{"compound": "SrIr2Al4", "space_group": "I4/mcm", "system": "(100) surface", "method": "r2SCAN meta-GGA", "work function [eV]": 2.69}
{"compound": "PdP2Br2", "space_group": "P2_1/c", "method": "r2SCAN meta-GGA", "energy of formation [eV per atom]": -0.47}
{"compound": "Ba2SbH", "space_group": "R-3m", "system": "(02-21) slab", "method": "r²SCAN+rVV10", "remark": "perhaps lowered by a distortion", "surface energy [J/m²]": 0.41}
{"compound": "BeB2O4", "space_group": "R-3", "method": "r2SCAN meta-GGA", "energy of formation [eV per atom]": -2.71}
{"compound": "NaThBi4", "space_group": "Cmcm", "method": "r²SCAN+rVV10", "volume [Å³ per atom]": 30.9}
{"compound": "HgInAsSe", "space_group": "R3m", "method": "DFT (PBE)", "density [g/cm³]": 6.47, "energy above competing phases [meV/atom]": 14, "cohesive energy [eV/atom]": 2.27, "states at Fermi level [per eV per atom]": 0.01}
{"compound": "Hf4Ge5Sb3", "space_group": "P4mm", "method": "r2SCAN meta-GGA", "net moment [μB per atom]": 0.00}
{"compound": "CaSc2Se4", "space_group": "R-3m", "method": "HSE06+D3", "theoretical least direct gap [eV]": 2.98, "density [g/cm³]": 4.53, "energy above competing phases [meV/atom]": 74}
{"compound": "NiAs-type TiSe", "space_group": "P6_3/mmc", "system": "(10-12) slab", "method": "DFT (PBE)", "work function [eV]": 3.79}
{"compound": "KBi2Te4", "space_group": "R-3m", "system": "(0001) surface", "method": "r2SCAN meta-GGA", "work function [eV]": 5.77}
{"compound": "LaPt2", "space_group": "P6_3/mmc", "method": "r2SCAN meta-GGA", "volume [Å³ per atom]": 20.1, "observed": "LaPt2 (Fd-3m): volume = 19.43 Å³/atom (diffraction)"}
{"compound": "PbSb2F12", "space_group": "P-1", "method": "HSE06 hybrid DFT", "theoretical least direct gap [eV]": 7.01, "theoretical band gap with spin-orbit coupling [eV]": 6.55}
{"compound": "YAcS2", "space_group": "R-3m", "method": "r2SCAN meta-GGA", "density [g/cm³]": 6.42, "energy above competing phases [meV/atom]": 25, "cohesive energy [eV/atom]": 5.64, "states at Fermi level [per eV per atom]": 0.44}
{"compound": "cubic perovskite SrFeO3", "method": "r²SCAN+U, harmonic", "lowest optical phonon at Γ (negative if imaginary) by r2SCAN+U [cm⁻¹]": 164, "highest phonon at Γ without the LO shift by r2SCAN+U [cm⁻¹]": 542, "lowest phonon among the waves that double the cell (negative if imaginary) by r2SCAN+U [cm⁻¹]": 78, "most imaginary phonon (negative, or 0 if there is none) by r2SCAN+U [cm⁻¹]": 0, "top of the phonon spectrum by r2SCAN+U [cm⁻¹]": 565, "mean phonon frequency by r2SCAN+U [cm⁻¹]": 286, "observed": "highest zone-centre phonon = 559 cm⁻¹ (cubic perovskite, 300 K, far-infrared ellipsometry)"}
{"compound": "AlSbO4", "space_group": "Cmmm", "method": "r²SCAN+rVV10", "energy of formation [eV per atom]": -2.38}
{"compound": "Na3Al3(PO4)4", "space_group": "P-1", "system": "pH: 7", "method": "a Pourbaix diagram (r²SCAN, with tabulated energies of ions and oxides)", "driving force to decompose in water at pH 7 and 1.23 V [eV per atom]": 0.13, "share of its atoms other than O and H that dissolve or leave as gas at pH 7 and 1.23 V [%]": 55, "volume of the solids with oxygen that it turns into at pH 7 and 1.23 V, over its own": 0.7}
{"compound": "Na8BaO5", "space_group": "P-3m1", "method": "r2SCAN meta-GGA", "net moment [μB per atom]": 0.00}
{"compound": "SiMe2(NCC(F)F)2, 150 °C", "method": "B3LYP-D3(BJ)", "saddle energy on oxide [eV]": 0.37, "reaction energy on oxide [eV]": -0.84}
{"compound": "Cs4AuH3", "space_group": "Im-3m", "method": "r²SCAN+rVV10", "energy of formation [eV per atom]": -0.25}
{"compound": "NV⁻ in diamond at (−0.25, −0.25, 0)% strain", "method": "ΔSCF r²SCAN with transition dipole from the orbitals", "radiative lifetime [ns]": 20.1}
{"compound": "Ca2BiI", "space_group": "R-3m", "system": "interstitial H", "method": "r²SCAN, against HSE06's band edges", "defect's donor level, below the conduction-band bottom [eV]": 1.14, "defect's acceptor level, above the valence-band top [eV]": 0.54, "defect's deepest level, from the nearer band edge [eV]": 0.54}
{"compound": "L13 Pt3Cu", "system": "(130) slab", "method": "r2SCAN meta-GGA", "surface energy [J/m²]": 1.96}
{"compound": "hafnium on fourteen monolayers of aluminum nitride on GaN at a strain of −2.4% with indium in atomic plane 2 of the channel", "method": "LDA", "remark": "planes in order from the GaN", "least buckling of a nitride plane [Å]": 0.57}
{"compound": "BaGa2SiTe6", "space_group": "C2/c", "method": "r²SCAN+rVV10", "theoretical band gap [eV]": 0.37}